## tetragonal AgHgNaO2 (space group #107)
MACE-MPA-0 (machine-learned potential) results
remark: without LO-TO splitting
highest zone-center phonon frequency: 561 cm⁻¹

## Ta3WC4 (space group P-1), C2/m order with 42% unlike pairs
PET-MAD-S 1.6 (machine-learned potential) results
volume: 10.9 Å³ per atom

## alpha-quartz GeO2
MACE-MPA-0 (machine-learned potential) results
volume: 14.4 Å³ per atom
expt.: volume 13.54 Å³/atom (298 K, diffraction)

## wurtzite AlP (space group #186)
HSE06 results
calculated smallest direct gap: 3.231 eV
expt.: AlP (F-43m): smallest direct gap 3.62 eV (experimental value from Madelung's handbook)

## rhombohedral B3P4Sb (space group #160), at 3 GPa
GFN1-xTB (tight binding) results
density of states within about 0.2 eV of the Fermi level: 0.171 states/eV per atom

## orthorhombic ordered InTe0.5S0.5 (space group #69), +2% biaxial strain in the (100) plane, other dimensions held
r²SCAN results
energy relative to the unstrained cell: 3.466 meV/atom
mean in-plane stress, positive in tension: 0.915 GPa

## monoclinic ordered Si2.5Ge0.5P4 (space group #9)
PET-MAD-S 1.6 (machine-learned potential) results
bulk modulus: 63 GPa

## tetragonal Cu3Ir3Mn2 (space group #115), at 15 GPa
WC results
density of states within about 0.2 eV of the Fermi level: 0.697 states/eV per atom
spin polarisation near the Fermi level: 33.73 %
largest spin moment on one atom: 2.904 μB

## B2 AuCd (space group #221), +1.6% biaxial strain in the (001) plane
PBEsol results
volume: 18.3 Å³ per atom
expt.: unstrained AuCd (Pm-3m): volume 18.30 Å³/atom (diffraction)

## wurtzite CdTe
Stillinger-Weber (force field) results
volume: 34.0 Å³ per atom
expt.: CdTe (F-43m): volume 34.01 Å³/atom (diffraction)

## CdSnSiGeO7 (space group P1), -1.2% uniaxial strain along [010]
PET-OMAD-S (machine-learned potential) results
volume: 12.5 Å³ per atom

## monoclinic ordered Ga2S1.5Se1.5 (space group #10), on the lattice of Al4S3Se3
revPBE+D3(BJ) results
remark: doubtful
density of states within about 0.2 eV of the Fermi level: 0.167 states/eV per atom